HSE run on Ba₄BiTe₂Br [I4/mmm, no. 139] finished: volume = 44 Å³/atom
WC run on RbAu3Te2 [P-3m1] (remark: doubtful: it relaxed to a cell whose proportions differ from the given one's by over 8%) finished: volume = 30 Å³/atom
AM05 run on ThCr2Si2-type LaCo₂P₂ [I4/mmm, no. 139] finished: volume = 15 Å³/atom
OFR2 run on Mg2Zn2STe3 [Pmm2] finished: volume = 28 Å³/atom
r2SCAN+SOC run on WMoIrCo intermetallic [Pmmm, no. 47], biaxially strained by +2.4% in the (001) plane finished: volume = 14 Å³/atom
HSE run on TiW2CN2 [P3m1] finished: volume = 10 Å³/atom
GGA-PBEsol run on copper indium gallium telluride Cu₂InGaTe₄ [I-42m, no. 121] finished: volume = 28 Å³/atom
HSE run on barium copper sulfide Ba₂Cu₃S₅ [Cmmm, no. 65] finished: volume = 24 Å³/atom
PET-MAD-S 1.6 (machine-learned potential) run on HfVCS [P-6m2] finished: volume = 13 Å³/atom
HISS run on W3Ta4Mo5 [Imm2] finished: volume = 16 Å³/atom
SG4 run on YCoAl₂ intermetallic [Cmcm, no. 63] finished: volume = 17 Å³/atom
GGA-PBEsol run on InAl4P5 [I-4m2] finished: volume = 21 Å³/atom
DFT-LDA run on copper tin sulfide CuSnS₃ [R-3, no. 148] (remark: doubtful: it relaxed to a cell whose proportions differ from the given one's by over 8%) finished: volume = 19 Å³/atom
PET-OMat-S (machine-learned potential) run on dysprosium iridium silicide DyIrSi₃ [I4mm, no. 107], -1% uniaxial deformation along [100] finished: volume = 17 Å³/atom
r2SCAN+rVV10 run on BaMnPF [P4/nmm] finished: volume = 21 Å³/atom [experiment: volume = 20.75 Å³/atom (293 K, diffraction)]
vdW-DF3-opt1 run on Ba2SrCa [Cmm2] finished: volume = 50 Å³/atom
r²SCAN run on Ga₃SiCN₃ [Pm, no. 6] finished: volume = 11 Å³/atom
vdW-DF2 run on MgHg4Se4Te [I-4m2], +3.6% biaxial strain in the (001) plane finished: volume = 35 Å³/atom
rev-vdW-DF2 run on VMoSSe₃ [P3m1, no. 156] finished: volume = 20 Å³/atom
SevenNet-0 (machine-learned potential) run on SrCa₄Mg intermetallic [P4/mmm, no. 123] finished: volume = 41 Å³/atom
AM05 run on BaMgGa3 [I-4m2] finished: volume = 23 Å³/atom
HSEsol+SOC run on cobalt aluminum germanide Co₂AlGe₂ [P-3m1, no. 164] finished: volume = 13 Å³/atom
PET-MAD-S 1.6 (machine-learned potential) run on CsRb2AuF4 [Imm2] finished: volume = 22 Å³/atom
r²SCAN run on ZnInCd₃ intermetallic [Cm, no. 8] finished: volume = 23 Å³/atom
GGA-PBEsol run on Cs₂MgI₂Cl₂ [I4/mmm, no. 139] finished: volume = 36 Å³/atom
r²SCAN run on ZnS [R3m], +1.5% biaxial strain in the (0001) plane finished: volume = 20 Å³/atom [experiment: unstrained ZnS (P63mc): volume = 19.81 Å³/atom (diffraction)]
HSE run on Zr₃TiAg₄In₄ intermetallic [P-43m, no. 215] finished: volume = 22 Å³/atom
r²SCAN run on Pd₆CuAu₂Zn₃ intermetallic [Cmmm, no. 65], pressure: 5 GPa finished: volume = 14 Å³/atom
GGA-PBEsol run on CoSnCl2F4 [P-1] finished: volume = 18 Å³/atom
r²SCAN run on HgTlAs₃O₆ [R3, no. 146] finished: volume = 20 Å³/atom
r2SCAN+SOC run on Al₇P₄SbAs₂ [P1, no. 1] finished: volume = 22 Å³/atom
r²SCAN run on Ta5Pb [Cmmm] finished: volume = 19 Å³/atom